Computed values

PBEsol+DMFT predicts that orthorhombic Mn5Pt (Cmmm, orthorhombic) has a largest lasting moment of a d shell in the paramagnet of 1.793 μB, a largest instantaneous moment of a d shell of 2.646 μB and a mass enhancement of the quasiparticles of 3.274. hybrid DFT (HSE06) predicts that tetragonal TiSn (I4/mmm, tetragonal) has a volume of 21.3 Å³ per atom. CAM-B3LYP gives orthorhombic Cu2CdGeS2Se2 (Fmm2, orthorhombic) a lowest optical phonon at the zone centre (negative if imaginary) of 61.78 cm⁻¹. r2SCAN+SOC predicts that tetragonal Li2HfZn2In (I4/mmm, tetragonal) has a calculated band gap of 0.00 eV. DFT (r2SCAN) predicts that NbNiGe (I4/mmm) has a density of 8.709 g/cm³, a mean distance to the nearest neighbour of 2.488 Å, a lattice constant a of 3.634 Å, a lattice constant c of 12.95 Å and a shortest distance from Ni to another atom of 2.406 Å. PBEsol+SOC predicts that tetragonal TbRu2B2 (I4/mmm, tetragonal) has a net moment of 1.21 μB per atom. DFT-PBEsol gives rhombohedral SrAu2Al (R-3m, rhombohedral) (using the SrPt2Al cell parameters) a resistivity from phonons at 300 K (in the basal plane) of 8.796 μΩ cm, a resistivity from phonons at 300 K (along c) of 50.82 μΩ cm, an electron-phonon coupling constant λ of 0.436 and an electrons' mean free path at 300 K of 9.276 nm. HISS predicts that GaAl4P2As3 (I-4m2) (+1.5% uniaxial strain along [110], other dimensions held) has a calculated band gap of 2.42 eV. DFT-PBEsol predicts that CuZn3Te4 (P-43m) (-1% biaxial strain in the (110) plane) has a lowest optical phonon at the zone centre (negative if imaginary) of 53.73 cm⁻¹. hybrid DFT (HSE06) gives tetragonal Sc6In4AlGa (I4/mmm, tetragonal) an energy of formation of -0.52 eV per atom. hybrid DFT (HSE06) predicts that orthorhombic CsAuMgTe2 (Cmme, orthorhombic) has a calculated band gap of 2.87 eV. Measurements on unstrained GaAs (phase not stated) find a band gap of 1.42 eV (298 K, direct, intrinsic). DFT-PBEsol gives SC16 gallium arsenide (Pa-3, cubic) ((111) biaxial strain, ε_∥ = +2.25%, ε_⊥ = 0) a calculated band gap of 0.00 eV. sX-LDA predicts that cubic Na2PdH6 (Fm-3m, cubic) has a calculated smallest direct gap of 3.946 eV. DFT (r2SCAN) gives cubic RbLi7O4 (P-43m, cubic) a volume of 10.5 Å³ per atom. DFT (r2SCAN) predicts that orthorhombic V5Ru (Cmmm, orthorhombic) ((100) in-plane biaxial strain of -1.5%) has a lowest optical phonon at the zone centre (negative if imaginary) of 215.5 cm⁻¹. Experiment gives Fe0.25Pt0.75 (alloy, Fm-3m) a saturation moment per atom of 0.94 μB (4.2 K, magnetization). DFT-PBEsol predicts that tetragonal FePt3 (I4/mmm, tetragonal) has a net moment of 0.94 μB per atom. As measured, unstrained Sr2OI2 (Ibam) has a volume of 31.09 Å³/atom (173 K, diffraction). DFT (r2SCAN) predicts that orthorhombic Sr2OI2 (Ibam, orthorhombic) ((100) in-plane biaxial strain of +2%) has a volume of 32.4 Å³ per atom. PET-MAD-S 1.6 (machine-learned potential) gives monoclinic HfZrTi2Ge2Si6 (C2, monoclinic) a transverse speed of sound in a polycrystal of 3.765 km/s and an elastic Debye temperature of 495.6 K. DFT (r2SCAN) gives CuGaGe2O6 (R3) a lowest optical phonon at the zone centre (negative if imaginary) of 101.0 cm⁻¹. SOGGA predicts that LuPt2Al3 (P6/mmm) has an energy of formation of -0.94 eV per atom. DFT-PBEsol predicts that MgTe (R3m) has a bulk modulus of 36 GPa. optB88-vdW gives AlPGeS (P3m1) (remark: without LO-TO splitting) a top optical phonon of 428 cm⁻¹. Measurements on In2O3 (R-3c) at ambient pressure find a volume of 12.61 Å³/atom (diffraction). DFT (LDA) gives hexagonal In2O3 (indium oxide) (P63/mmc, hexagonal) (at 2 GPa) a volume of 12.9 Å³ per atom. hybrid DFT (HSE06) gives cubic Ta3Sb (Pm-3m, cubic) (remark: doubtful) a density of states within about 0.2 eV of the Fermi level of 0.199 states/eV per atom and a mean Fermi velocity of 4.977 10⁵ m/s.